Simulation summary

Calculations on Mn3PdPt2Ni6 (C2/m) with SevenNet-0 (machine-learned potential) yield a cell volume per atom of 12.5 Å³ per atom.

With DFT (r2SCAN), we obtain for YNi4Si (Cmmm) a cell volume per atom of 13.3 Å³ per atom.

With hybrid DFT (HSE06), we obtain for Ba3SrMg4 (Im-3m) a cell volume per atom of 41.0 Å³ per atom.

Calculations on Ta5W (P4/mmm) with DFT (r2SCAN) yield a cell volume per atom of 17.6 Å³ per atom.

Calculations on PdB2O4 (C2/c) with vdW-DF2 yield a cell volume per atom of 9.5 Å³ per atom. In the lab, PdB2O4 (I-42d) shows a volume of 9.24 Å³/atom (diffraction).

Calculations on Na2Li2SSe (P4mm) with hybrid DFT (HSE06) yield a cell volume per atom of 18.6 Å³ per atom.

With DFT (r2SCAN), we obtain for BaCaMgTe3 (Cmcm) (+3% biaxial strain in the (100) plane) a cell volume per atom of 36.5 Å³ per atom.

With DFT (r2SCAN), we obtain for Ga2AlBN4 (P-42m) a cell volume per atom of 9.6 Å³ per atom.

With BEEF-vdW, we obtain for NiTe (R-3m) a cell volume per atom of 22.5 Å³ per atom. Measurements on NiTe (P63/mmc) find a volume of 18.45 Å³/atom (diffraction).

Calculations on Y2AsBi (P4/nmm) with DFT (r2SCAN) yield a cell volume per atom of 32.2 Å³ per atom.

With optB88-vdW, we obtain for SnP (C2/m) a cell volume per atom of 26.5 Å³ per atom.

With revPBE0, we obtain for Cs2Ga2As2O (C2/m) a cell volume per atom of 27.9 Å³ per atom.

Calculations on ZrMoN2 (Pmmn) with DFT (r2SCAN) yield a cell volume per atom of 11.0 Å³ per atom.

With MACE-MPA-0 (machine-learned potential), we obtain for Sr2ScO3H (I4mm) a cell volume per atom of 15.3 Å³ per atom.

With DFT (PBEsol), we obtain for Ti3Co2Ir3 (P-62m) (-1.2% uniaxial strain along [0001]) a cell volume per atom of 13.4 Å³ per atom.

With DFT (PBEsol), we obtain for Cd2La3In (P4/mmm) a cell volume per atom of 29.0 Å³ per atom.